DFT results

- orthorhombic lanthanum nickel carbide (No. 38): vdW-DF3-opt2 E_form -0.32 eV/atom
- orthorhombic CsYZnSe3 (No. 63): SCAN E_form -1.62 eV/atom
- antifluorite magnesium stannide (No. 225): revPBE+D3 effective isotropic shear modulus μ 32.4 GPa, Young's modulus of a randomly oriented polycrystal 79.1 GPa, effective isotropic Poisson ratio 0.219, C11 82.9 GPa, C12 29.0 GPa, C13 29.0 GPa; vs experiment: shear modulus 34.2 GPa (single crystal, isotropic average of measured single-crystal elastic constants), C11 82.4 GPa (300 K), C12 20.8 GPa
- wurtzite cadmium selenide: MACE-MPA-0 (a learned potential that was trained on PBE), at its own relaxed structure and not DFT's E_form -0.64 eV/atom; vs experiment: formation enthalpy -0.705 eV/atom (hexagonal)
- rocksalt tantalum carbide: vdW-DF-cx atomic volume 11.0 Å³/atom; vs experiment: volume 11.04 Å³/atom (diffraction)
- geversite (platinum diantimonide): optB86b-vdW v_L 4.23 km s⁻¹, transverse sound velocity v_t 2.35 km s⁻¹, Θ_D 272 K; vs experiment: Debye temperature 325 K (single crystal, 300 K, calorimetric, approximate, heat capacity)
- orthorhombic BaV2O5(SeO3) (No. 62), based on the r2SCAN crystal structure: HSE06 with spin-orbit coupling computed minimum direct energy gap 3.32 eV; vs experiment: band gap 2.13 eV (powder, UV-vis diffuse reflectance)
- B2 TmCd: OFR2 effective isotropic shear modulus μ 32.3 GPa, Young's modulus of a randomly oriented polycrystal 83.8 GPa, effective isotropic Poisson ratio 0.298, C11 90.5 GPa, C12 58.3 GPa, C13 58.3 GPa
- alpha-lithium metaborate: r²SCAN atomic volume 9.3 Å³/atom; vs experiment: volume 9.26 Å³/atom (diffraction)
- orthorhombic PdSe2 (Pbca): OFR2 E_form -0.31 eV/atom
- rutile-type ruthenium(IV) oxide: revPBE (remark: the same as without the splitting, since it is a metal in revPBE) top Γ-point phonon frequency ν_max with the long-range dipole-dipole (LO-TO) correction 661 cm⁻¹
- LiLuF4 (I41/a): r²SCAN+rVV10 effective isotropic shear modulus μ 34.9 GPa, Young's modulus of a randomly oriented polycrystal 93.6 GPa, effective isotropic Poisson ratio 0.339, C11 142 GPa, C12 62.8 GPa, C13 71.1 GPa
- dolomite calcium magnesium carbonate: DFT-LDA (remark: of the electrons alone, at long wavelengths) n 1.69, linear birefringence 0.190; vs experiment: refractive index 1.622 (dolomite, single crystal, at 589 nm, mean of principal indices), size of the birefringence 0.179 (dolomite, single crystal, at 589 nm, maximum birefringence)
- inverse spinel cobalt gallate (No. 74): r²SCAN+D4 unit-cell edge length a 5.763 Å, lattice parameter b 5.912 Å, unit-cell parameter c 8.356 Å
- tetragonal copper cobalt tin sulfide (No. 121): HSE (remark: in its own antiferromagnetic order) magnetic moment 0.00 μ_B/atom
- Cu2Sb-type dimanganese antimonide: MACE-MPA-0 (a learned potential that was trained on PBE), at its own relaxed structure and not DFT's atomic volume 16.7 Å³/atom; vs experiment: volume 18.17 Å³/atom (diffraction)
- Cr2AlC MAX phase (P63/mmc): RPBE atomic volume 11.4 Å³/atom
- ZnWO4 (P2/c): HSEsol E_form -2.02 eV/atom; vs experiment: formation enthalpy -294.6 kcal/mol (sanmartinite, 298 K)
- hexagonal thallium (No. 194): HSE C33 57.9 GPa, C44 9.5 GPa, C66 5.3 GPa; vs experiment: C33 54.9 GPa (α-Tl, hcp), C44 7.26 GPa (single crystal, 300 K), C66 2.7 GPa (hcp, 300 K)
- alpha-dibismuth trimolybdenum dodecaoxide: LAK (remark: it relaxed far from the starting structure) computed minimum direct energy gap 3.35 eV; vs experiment: band gap 2.88 eV
- orthorhombic dysprosium orthoferrite (No. 62): PBE+U unit-cell edge length a 5.648 Å, lattice parameter b 7.704 Å, unit-cell parameter c 5.318 Å; vs experiment: a = 5.304, b = 5.598, c = 7.624 Å (orthorhombic perovskite, powder, 300 K, Pbnm setting, x-ray diffraction, on the paper's own axes)
- Ruddlesden-Popper strontium orthotitanate (No. 139): r²SCAN0 computed energy band gap 4.66 eV; vs experiment: band gap 3.5 eV (powder, UV-Vis against BaSO4)
- orthorhombic BaBr2 (Pnma): HSE06+D3 atomic volume 32.7 Å³/atom; vs experiment: volume 33.90 Å³/atom (diffraction)
- cubic cobalt diselenide: revTPSS spin moment of cobalt 0.87 Bohr magnetons